[PET-OMat-S (machine-learned potential)] C2 Mg1 Y2 (P-6m2, #187): GH = 23.23 GPa, aggregate Young's modulus Y (VRH) = 63.96 GPa, elastic stiffness c11 = 125.7 GPa, elastic stiffness c12 = 81.20 GPa, elastic stiffness c13 = 31.44 GPa, elastic stiffness c33 = 245.0 GPa
[GFN1-xTB (tight binding)] rock-salt GaAs (Fm-3m): GH = 21.50 GPa, aggregate Young's modulus Y (VRH) = 58.34 GPa, energy difference ΔE with respect to the zincblende phase = 213.9 meV per atom, ν_VRH = 0.357, aggregate compressional wave velocity VP = 3.978 km s⁻¹, polycrystalline shear wave velocity = 1.876 km s⁻¹; vs measured: GaAs (F-43m): shear modulus = 47 GPa (polycrystal, 298 K), Young's modulus = 117 GPa, Poisson's ratio = 0.244 (isotropic average of measured elastic constants), transverse speed of sound = 3.35 km/s (single crystal, 300 K, piezoelectrically active shear mode); GaAs (cubic, F-43m): longitudinal speed of sound = 5.2 km/s
[PET-MAD-S 1.6 (machine-learned potential)] Au2 Br5 Cs2 I1 (Fmm2, #42): GH = 7.58 GPa, aggregate Young's modulus Y (VRH) = 19.81 GPa
[DFT (LDA)] B1 InN: GH = 110.7 GPa, aggregate Young's modulus Y (VRH) = 279.4 GPa, elastic stiffness c11 = 310.6 GPa, elastic stiffness c12 = 137.3 GPa, elastic stiffness c44 = 130.5 GPa
[PET-OMat-S (machine-learned potential)] Cu1 Mg1 O2 (Pmn21, #31): GH = 31.12 GPa, aggregate Young's modulus Y (VRH) = 86.04 GPa
[SevenNet-l3i5 (machine-learned potential)] Cd2 Hg1 O3 (Cm, #8): GH = 14.64 GPa, aggregate Young's modulus Y (VRH) = 41.46 GPa, ν_VRH = 0.416, aggregate compressional wave velocity VP = 3.684 km s⁻¹, polycrystalline shear wave velocity = 1.399 km s⁻¹, elastic Debye temperature θD = 182.0 K
[PET-OMat-S (machine-learned potential)] BCT-ZnO: GH = 34.99 GPa, aggregate Young's modulus Y (VRH) = 95.67 GPa, elastic stiffness c11 = 145.2 GPa, elastic stiffness c12 = 94.34 GPa, elastic stiffness c13 = 102.7 GPa, elastic stiffness c33 = 213.4 GPa; vs measured: ZnO (P63mc): shear modulus = 44.2 GPa, Young's modulus = 120 GPa (303 K)
[MACE-MPA-0+D3(BJ) (machine-learned potential)] In8Se5S3 (P3m1): GH = 16.94 GPa, aggregate Young's modulus Y (VRH) = 42.62 GPa, elastic stiffness c11 = 72.85 GPa, elastic stiffness c12 = 27.82 GPa, elastic stiffness c13 = 9.99 GPa, elastic stiffness c33 = 40.75 GPa
[DFT (PBE)] InBAsSb (P3m1) (remark: doubtful): GH = 37.79 GPa, aggregate Young's modulus Y (VRH) = 94.17 GPa, elastic stiffness c11 = 111.6 GPa, elastic stiffness c12 = 34.80 GPa, elastic stiffness c13 = 26.99 GPa, elastic stiffness c33 = 160.2 GPa
[GFN1-xTB (tight binding)] TiO2(B) (C2/m, #12): GH = 66.50 GPa, aggregate Young's modulus Y (VRH) = 172.6 GPa, ν_VRH = 0.297, aggregate compressional wave velocity VP = 7.428 km s⁻¹, polycrystalline shear wave velocity = 3.989 km s⁻¹; vs measured: TiO2 (phase not stated): shear modulus = 112 GPa, Poisson's ratio = 0.28 (polycrystal, 298 K), longitudinal speed of sound = 9.15 km/s (298 K), transverse speed of sound = 5.13 km/s (298 K); TiO2 (rutile, P42/mnm): Young's modulus = 293 GPa (isotropic average)
[DFT (r2SCAN)] Ag2 Ga2 Se3 Te1 (Fmm2, #42): GH = 17.49 GPa, aggregate Young's modulus Y (VRH) = 47.32 GPa, ν_VRH = 0.353, aggregate compressional wave velocity VP = 3.670 km s⁻¹, polycrystalline shear wave velocity = 1.751 km s⁻¹
[DFT (LDA)] Ca1 S1 Se1 (Cc, #9): GH = 24.58 GPa, aggregate Young's modulus Y (VRH) = 64.07 GPa
[PET-OMAD-S+D3(BJ) (machine-learned potential)] SnS2 (I-42d): GH = 13.92 GPa, aggregate Young's modulus Y (VRH) = 35.04 GPa, energy per atom referenced to the Fd-3m structure = 152.9 meV per atom, ν_VRH = 0.258, aggregate compressional wave velocity VP = 3.215 km s⁻¹, polycrystalline shear wave velocity = 1.835 km s⁻¹
[Stillinger-Weber (force field)] ordered Hg0.375Zn0.625S (P3m1, #156): GH = 27.63 GPa, aggregate Young's modulus Y (VRH) = 74.94 GPa, elastic stiffness c11 = 130.3 GPa, elastic stiffness c12 = 67.66 GPa, elastic stiffness c13 = 64.17 GPa, elastic stiffness c33 = 127.8 GPa
[DFT (r2SCAN)] Sn2SbI (P-6m2) (remark: doubtful: differences from other cells or methods may come from unequal k-meshes, smearings or other settings): GH = 15.40 GPa, aggregate Young's modulus Y (VRH) = 39.94 GPa, elastic stiffness c11 = 46.20 GPa, elastic stiffness c12 = 20.37 GPa, elastic stiffness c13 = 25.51 GPa, elastic stiffness c33 = 65.85 GPa
[SevenNet-l3i5 (machine-learned potential)] Li2 Nb1 O6 V1 (R-3, #148): GH = 78.03 GPa, aggregate Young's modulus Y (VRH) = 196.9 GPa, elastic stiffness c11 = 236.0 GPa, elastic stiffness c12 = 68.04 GPa, elastic stiffness c13 = 99.84 GPa, elastic stiffness c33 = 234.7 GPa
[PET-MAD-S 1.6 (machine-learned potential)] Al1 Bi1 N3 Sc1 (P3m1, #156): GH = 87.45 GPa, aggregate Young's modulus Y (VRH) = 224.3 GPa, elastic stiffness c11 = 291.7 GPa, elastic stiffness c12 = 134.1 GPa, elastic stiffness c13 = 80.03 GPa, elastic stiffness c33 = 374.1 GPa
[PET-OMat-S (machine-learned potential)] Nb2 Zr1 (Fd-3m, #227): GH = 20.25 GPa, aggregate Young's modulus Y (VRH) = 57.79 GPa, elastic stiffness c11 = 152.8 GPa, elastic stiffness c12 = 120.5 GPa, elastic stiffness c44 = 23.58 GPa, ν_VRH = 0.427
[PET-OMat-S (machine-learned potential)] As1 Na1 (F-43m, #216) (remark: doubtful: the cell is unstable against strain in DFT): GH = 2.45 GPa, aggregate Young's modulus Y (VRH) = 6.82 GPa, ν_VRH = 0.390, aggregate compressional wave velocity VP = 2.568 km s⁻¹, polycrystalline shear wave velocity = 1.092 km s⁻¹, elastic Debye temperature θD = 107.9 K
[PET-OMat-S (machine-learned potential)] Cd2 Hg1 Mg2 Te5 (P3m1, #156): GH = 12.53 GPa, aggregate Young's modulus Y (VRH) = 33.39 GPa, elastic stiffness c11 = 51.76 GPa, elastic stiffness c12 = 27.87 GPa, elastic stiffness c13 = 20.75 GPa, elastic stiffness c33 = 56.60 GPa
[Stillinger-Weber (force field)] ordered Cd0.8Hg0.2S (Cm, #8): GH = 37.70 GPa, aggregate Young's modulus Y (VRH) = 94.16 GPa
[PET-OMAD-S (machine-learned potential)] ordered VSi0.75Ge0.25 (Pmmm, #47): GH = 76.19 GPa, aggregate Young's modulus Y (VRH) = 198.3 GPa
[DFT (LDA)] Fe2P-type BaCl2: GH = 17.93 GPa, aggregate Young's modulus Y (VRH) = 47.52 GPa, elastic stiffness c11 = 70.22 GPa, elastic stiffness c12 = 37.06 GPa, elastic stiffness c13 = 32.84 GPa
[DFT (PBEsol)] cinnabar-type CdTe (P3121, #152): GH = 17.28 GPa, aggregate Young's modulus Y (VRH) = 46.19 GPa, energy relative to wurtzite = 79.09 meV per atom, ν_VRH = 0.337, aggregate compressional wave velocity VP = 3.271 km s⁻¹, polycrystalline shear wave velocity = 1.623 km s⁻¹; vs measured: CdTe (F-43m): shear modulus = 14.2 GPa, longitudinal speed of sound = 3.08 km/s; CdTe (zincblende, F-43m): Young's modulus = 37 GPa, Poisson's ratio = 0.41, transverse speed of sound = 1.7 km/s (300 K)